optB88-vdW predicts that substitutional sulfur on the selenium site (site 1 of 3) in trigonal PdTeSe (#156) (1 in 12) has a mean density of states in a window of roughly ±0.4 eV centred on EF of 0.474 states/eV per atom.
Experimentally, PbBr2 (Pnma) has a volume of 30.32 Å³/atom (diffraction). rev-vdW-DF2 gives orthorhombic PbBr2 (#64) a cell volume per atom of 36.2 Å3/atom.
PBE+D3 predicts that Mg2CdZn2CuO6 (Cm) has a maximum atom-resolved spin moment of 0.583 μ_B.
PBE gives a (100) slab of orthorhombic HfZrO4 (#65) (10.4 Å film) an average nearest-neighbour interatomic distance of 2.035 Å, an extent of the slab's atomic coordinates along the surface normal of 9.496 Å and a shortest interatomic distance of 1.979 Å.
PBEsol predicts that rhombohedral MgZr (#166) has a mean density of states in a window of roughly ±0.2 eV centred on EF of 0.572 states/eV per atom and an average electron speed at the Fermi level of 4.313 10⁵ m/s.
PBEsol gives trigonal CoIr2Al3 (#164) a density of 11.35 g/cm^3, an average nearest-neighbour interatomic distance of 2.515 Å, a lattice constant a of 4.161 Å, a cell parameter along the c axis of 5.115 Å, a Co–neighbour distance averaged over the 8 closest atoms of 2.541 Å and an Ir–neighbour distance averaged over the 8 closest atoms of 2.557 Å.
PBE predicts that rhombohedral GeSb2Te4 has a cell volume per atom of 30.4 Å3/atom.
PBE0@PBE gives a freestanding sheet of monoclinic BiSb3Se2Te4 (#8) (1 layer) an ionization potential (IP) of 5.45 eV.
PBE gives a (001)-cut slab of Cr (about 10 Å thick, with Mn for the outermost Cr) (remark: doubtful) a net spin moment of 0.79 μB per atom.
r2SCAN predicts that substitutional chlorine on the carbon site in hexagonal Nb5C2N3 (#187) (1 in 8) has a substitution energy E_sub of -0.01 eV.
optB88-vdW gives HfSeTe (P-6m2) a mean density of states in a window of roughly ±0.4 eV centred on EF of 0.424 states/eV per atom.
LDA predicts that a (11-20) slab of trigonal BaSrGa3Al (#156) (4.4 Å film) (remark: doubtful: it includes the strain energy of another functional's geometry) has a surface energy of 0.96 J m⁻².